DFT results

formula  symmetry  theory  enthalpy of formation [eV atom⁻¹]  observed
BiAgLi2Se3  Cc  r²SCAN+rVV10  -0.74  -
CuLi2As  Cmcm  r²SCAN+rVV10  -0.55  -
cubic perovskite SnSrO3  -  HSE06  -2.24  -
Tl2GeI4  Pbca  r²SCAN+rVV10  -0.50  -
Na2Zn2O3  P21/c  r2SCAN  -1.58  -
YbHF  P-62m  r2SCAN  -2.32  -
U3Os3Sb4  I-42d  r2SCAN  -0.29  -
SnSbTe  P-3m1  r2SCAN  -0.16  -
Tb4N2Se3  C2/m  r2SCAN  -2.12  -
PbAu3AcRa  P3m1  r2SCAN  -0.78  -
Zn2MgAs2  P-3m1  HSE06  -0.43  -
ZnLiGe  P4/nmm  r²SCAN+rVV10  -0.19  -
paraelectric hexagonal GaYO3  -  HSE06  -2.83  -
SrSnGeSe3S  P21/m  r²SCAN+rVV10  -0.90  -
Pb4AuRb3  P-4m2  r²SCAN+rVV10  -0.29  -
NbGaSr2O6  Fm-3m  r2SCAN  -2.97  -
MoIn2S2  P-3m1  r²SCAN+rVV10  -0.58  -
AlB2-type ScB2  P6/mmm  r2SCAN  -0.90  formation enthalpy -307 kJ/mol (298 K, solute-solvent drop calorimetry)
zinc-blende SnGe  -  r²SCAN+rVV10  0.03  -
Sn4PbBa  P6/mmm  r2SCAN  -0.31  -
GaBeLa  P-6m2  LDA  -0.28  -
HfNb3GaC3  P3m1  PBEsol  -0.74  -
Mo3Ti2Si3  P1  r²SCAN+rVV10  -0.64  -
SnAgLiS3  Cc  r²SCAN+rVV10  -0.68  -
TcNaP2  P63/mmc  r2SCAN  -0.55  -
Au2Ti  I4/mmm  r2SCAN  -0.48  -
Ac4SbTe7  P-4m2  r²SCAN+rVV10  -1.64  -
BiNaF4  P4/mmm  r2SCAN  -2.75  -
NbCaN2  R-3m  r2SCAN  -1.37  -
PtHf2  I4/mmm  r2SCAN  -0.80  -
ZnNiC4N4  Pccm  r2SCAN  0.17  -
A15 Nb3Te  -  r²SCAN+rVV10  -0.26  -